First-principles data

At the r2SCAN level, intermetallic Sc₃Mg₂Ni₃ (space group P6₃/mcm) shows a Drude plasma frequency of 2.86 eV, a Fermi-surface rms average of vF of 2.58 ×10⁵ m/s, a ρ0λ product of 17.3 ×10⁻¹⁶ Ω m², a lowest free-carrier plasma energy of 2.74 eV, a maximum plasma energy ħω_p of 2.92 eV and an electrical resistivity times electron mean free path (ρ·λ) for transport along the best axis of 16.9 ×10⁻¹⁶ Ω m².
According to r2SCAN, intermetallic Ca₂Ag₄In₅ (space group Immm) has an average Ca Bader charge of 1.39 e, an average Ag Bader charge of -0.56 e and an average In Bader charge of -0.11 e.
According to r2SCAN, Sc4Si2N (space group I4/mmm) has a μ_0M_s of 0.062 T and a spin polarization of the density of states at the Fermi level of 49 %.
According to r2SCAN, Hf3C2P (space group P63/mmc) has a V/N of 14.2 Å³ per atom.
At the r2SCAN level, the lanthanum platinum tin germanide La₂Pt₃SnGe₄ (space group P-4m2) shows a number of electrons in occupied 4p states per Ge atom of 2.7 and an EF-referenced center of mass of the occupied Ge 4p partial DOS of -3.82 eV.
According to r2SCAN, intermetallic V₂CoIr₉ (space group P4/mmm) has a V/N of 13.8 Å³ per atom.
According to r2SCAN, the neodymium ruthenium boride NdRu₃B₂ (space group P6/mmm) has a V/N of 13.4 Å³ per atom. In experiments on it, the volume is 13.32 Å³/atom (diffraction).
According to r2SCAN, the bismuth zinc oxide Bi₄ZnO₉ (space group P2/c) has a C44 of 35.7 GPa, a C55 of 45.5 GPa, a C66 of 38.3 GPa, a C15 of -20.0 GPa, a C25 of -12.1 GPa and a C35 of -18.6 GPa.